Calculated properties

| formula | symmetry | system | method | remark | static dielectric constant | observed |
|---|---|---|---|---|---|---|
| trigonal Sc2InN3 | P-3m1, No. 164 | +3% biaxial strain in the (0001) plane | r2SCAN+D3(BJ) | - | 51.8 | - |
| hexagonal ordered W0.5Mo0.5Te2 | P-6m2, No. 187 | - | PBE+D3(BJ) | doubtful | 18.6 | - |
| orthorhombic ordered Mg0.5Zn0.5O | Pmn2_1, No. 31 | +1.6% biaxial strain in the (001) plane | PBE | - | 8.1 | - |
| tetragonal ordered Hf0.5Zr0.5O2 | P-4m2, No. 115 | - | PBE | doubtful | 137.7 | Hf0.5Zr0.5O2 (orthorhombic Pca2_1 (ferroelectric), Pca21): static permittivity 32 (film, 10 nm, 300 K, capacitance-electric field measurement) |
| tetragonal ordered In0.5Al0.5P | P-4m2, No. 115 | +0.5% uniaxial strain along [001] | PBEsol | - | 12.1 | - |
| beta-Si3N4 | P63/m | +0.5% uniaxial strain along [0001] | PBE | - | 8.2 | unstrained Si3N4 (P63/m): static permittivity 7.9 (ceramic, hot-pressed, at 10 GHz) |
| monoclinic YGa4AlN6 | Cm, No. 8 | - | PBE | - | 11.8 | - |
| InGa2ScN4 | P3m1 | +1% uniaxial strain along [0001], other dimensions held | PBEsol | doubtful | 12.4 | - |
| 2H-silicon carbide | P6_3mc, No. 186 | -0.5% uniaxial strain along [0001] | PBE | - | 10.5 | unstrained SiC (α, P63mc): static permittivity 9.7 (298 K) |
| rhombohedral ordered AlP0.2As0.8 | R3m, No. 160 | - | PBEsol | - | 11.3 | - |
| trigonal BeZn2SSe2 | P3m1, No. 156 | - | r²SCAN | - | 9.2 | - |
| tetragonal ordered Sn0.5Ge0.5C7 | P-4m2, No. 115 | +1% biaxial strain in the (001) plane, other dimensions held | PBE | - | 8.0 | - |
| rhombohedral Be3HgS2Te2 | R3m, No. 160 | - | PBE | doubtful | 12.2 | - |
| tetragonal ordered Ga0.5Al0.5P | P-4m2, No. 115 | +1% biaxial strain in the (001) plane, other dimensions held | PBE | - | 11.9 | - |
| GeTiO4 | Cmmm | on the lattice of GeSiO4 | PBEsol | - | 27.5 | - |
| trigonal ScInAl2O6 | P-3m1, No. 164 | at 3 GPa | PBEsol | - | 12.8 | - |
| scheelite-type sodium perrhenate | - | +3.6% biaxial strain in the (001) plane | PBEsol | - | 9.0 | - |
| Cu3TeS3Cl | R3m | - | PBE | doubtful | 13.5 | - |
| cubic lithium hydride (LiH) | Fm-3m, No. 225 | +1.6% uniaxial strain along [111], other dimensions held | PBEsol+D3(BJ) | - | 13.1 | unstrained LiH (Fm-3m): static permittivity 13.2 (298 K, 6Li isotope) |
| m-hafnium oxide | - | - | LDA | - | 16.9 | static permittivity 18 (monoclinic, 298 K, approximate) |
| orthorhombic ordered Sc0.5In0.5N | Pmn2_1, No. 31 | - | PBEsol | - | 12.4 | - |
| hexagonal K6ZnTe4 | P6_3mc, No. 186 | - | PBE | - | 8.3 | - |
| rock-salt strontium telluride | Fm-3m, No. 225 | +1.5% biaxial strain in the (001) plane | PBEsol | - | 12.0 | - |
| tetragonal Ba3ZrSn2O9 | P4/mmm, No. 123 | +1.2% biaxial strain in the (001) plane | PBE | - | 37.4 | - |
| monoclinic ThCN | C2/m, No. 12 | -1% biaxial strain in the (100) plane | PBEsol | - | 19.6 | - |
| trigonal InGaAlP3 | P3m1, No. 156 | - | PBEsol | doubtful | 12.5 | - |
| Mg2ZnO3 | P-3m1 | - | r²SCAN | - | 13.5 | - |
| trigonal CaMg2Sb2 | P-3m1, No. 164 | +1% uniaxial strain along [11-20] | PBE | - | 17.7 | - |
| tetragonal NaMgAs | P4/nmm, No. 129 | at 2 GPa | PBEsol | doubtful | 15.0 | - |
| trigonal SrMg2Sb2 | P-3m1, No. 164 | - | PBE | - | 16.4 | - |
| Ti2CO2 | I-4m2 | on the lattice of Ge2CO2 | PBE+D3(BJ) | doubtful | 17.1 | - |
| cubic aluminum antimonide | - | +3% biaxial strain in the (111) plane, other dimensions held | PBEsol | doubtful | 14.5 | unstrained AlSb (zincblende, F-43m): static permittivity 11 |